At the DFT-LDA level, the (010) surface of TlBiCl4 [Cmmm] (20.2 Å film) shows an IP of 6.6 eV.
At the GGA-PBEsol level, a (10-10)-oriented surface of TiN (titanium nitride) [No. 194] (10.1 Å slab) shows an average nearest-neighbour interatomic distance of 2.059 Å, an extent of the slab's atomic coordinates along the surface normal of 8.735 Å and a shortest interatomic distance of 2.012 Å.
According to GGA-PBEsol, the (110) surface of Pd [Fm-3m] (21.9 Å film) has an electron work function of 4.9 eV. In experiments on it, the work function is 5.2 eV ((110) face).
According to PBE+D3(BJ), the neutral Zr_i defect in β-ZrNCl (simulation box of 24 atoms) (remark: doubtful: the moment doesn't fit the electron count, so bands are partly filled on this k-mesh) has a theoretical largest Eg near the Fermi energy of 1.652 eV and a theoretical HOMO-LUMO gap of 0.000 eV. As measured, undoped ZrNCl (R-3m) has a band gap of 2.5 eV.
According to GGA-PBE, the P_Se defect (site 2 of 3) in a sheet of Sn3S2Se3Te (1 of 9 replaced) (remark: doubtful) has an electron work function of 5.8 eV.
At the GGA-PBEsol level, the Sn(3 1 1) surface [No. 225] (8.6 Å slab) (remark: doubtful: the cells may differ in a second way, such as a distortion that only some of them made, so their differences needn't come from the stated change) shows a density of states within about 0.2 eV of the Fermi energy of 0.568 states/eV per atom.
According to r2SCAN meta-GGA, Zr3CN [No. 161] has a density of states within about 0.4 eV of the Fermi energy of 0.586 states/eV per atom.
According to PET-OMat-S (machine-learned potential), a (1 0 0)-oriented surface of VWN2 (vanadium tungsten nitride) [No. 44] (7.0 Å slab) has a surface energy of 2.6 J/m².
According to DFT-LDA, I-Cu2WS4 has a theoretical Eg of 1.4 eV. In experiments on it, the band gap is 2.1 eV (powder, diffuse reflectance).
At the GGA-PBEsol level, a (1 0 0)-oriented surface of TiWO4 (titanium tungsten oxide) [No. 113] (9.6 Å slab) shows an electron work function of 5.1 eV.
At the MACE-MPA-0+D3(BJ) (machine-learned potential) level, a 2D form of ordered MoS1.5Se0.5 [No. 12] (2 layers thick) shows a cleavage energy of 0.6 J/m².
At the GGA-PBE level, the (11-20) surface of LiCuCl2 [P3m1] (7.8 Å film) shows a theoretical Eg of 2.4 eV.